DFT results

CuAu-type InGaAs2 / DFT (PBEsol) / a-axis length 4.145 angstrom / c-axis lattice parameter 5.913 angstrom / crystal density 5.464 g/cc / mean nearest-neighbour distance 2.514 angstrom / average distance between As and its 4 nearest neighbours 2.548 angstrom
CuPt-ordered InGaSb2 (R3m) / HSE06+D3(BJ)-ATM / computed E_gap 0.0 eV [measured: Ga0.5In0.5Sb (alloy, F-43m): band gap 0.43 eV]
fcc Ir (Fm-3m) / DFT (PBEsol) / average volume per atom 14 Å³/atom [measured: volume 14.15 Å³/atom (diffraction)]
Zr2N2O (Pnma), (001)-oriented surface, film thickness 16.8 Å / PET-MAD-S 1.6 (machine-learned potential) / γ_surf 2.2 J m-2
SnPbSSe (P3m1), (11-20) surface, 4.1 Å film / DFT (PBEsol) / mean nearest-neighbour distance 2.679 angstrom / film thickness t from the outermost nuclear positions 1.893 angstrom / minimum nearest-neighbour distance 2.669 angstrom
WC-type ZrS, (11-20)-oriented surface, film thickness 8.6 Å / hybrid DFT (HSE06) / computed E_gap 0.0 eV [measured: bulk ZrS (NaCl type, Fm-3m): band gap 0 eV (a metal, no gap)]
RuPt (P-6m2) / r2SCAN+rVV10 (remark: doubtful: it includes the strain energy of another functional's geometry) / ΔE_f 0.1 eV per atom
gallium aluminum arsenide (GaAl2As3) (P3m1), (11-20)-oriented surface, film thickness 8.0 Å / DFT (PBE) / E_vac − E_CBM 4.2 eV
TaSiC2 (P3m1), neutral vacant C site (Va(C)) (site 6 of 6), 36-atom host supercell / DFT (PBE) / mean outward displacement of first-shell atoms from the defect site 0.018 angstrom / maximum host-atom displacement 0.584 angstrom
Mg5S3Se2 (R3m), (11-20)-oriented surface, film thickness 6.2 Å / DFT (PBE) / γ_surf 0.5 J m-2
Sc-Au compound ScAu2 (I4/mmm), (100)-oriented surface, film thickness 5.3 Å / DFT (PBE) (remark: doubtful: it includes the strain energy of another functional's geometry) / γ_surf 1.8 J m-2
yttrium nitride (YN) (Fm-3m), (001)-oriented surface, film thickness 14.5 Å / DFT (LDA) / valence band maximum below the vacuum level 3.5 eV
KCaCO3F (P-6m2), (11-20)-oriented surface, film thickness 10.3 Å / DFT (r2SCAN) / valence band maximum below the vacuum level 6.0 eV
cesium aluminum sulfide (CsAlS2) (Fd-3m) / DFT (LDA) / ΔE_f -1.2 eV per atom
perovskite KZnF3, neutral vacant Zn site (Va(Zn)), 35-atom host supercell / DFT (PBE) / total magnetization of the cell 1.99 Bohr magnetons / maximum spin magnetic moment on a single atom 0.108 Bohr magnetons
chromium iron boride (CrFeB4) (P-6m2), Co substituting for Fe (Co(Fe)), 1 of 4 replaced / WC / D(E) averaged from about 0.4 eV below to about 0.4 eV above E_F 0.474 states/eV per atom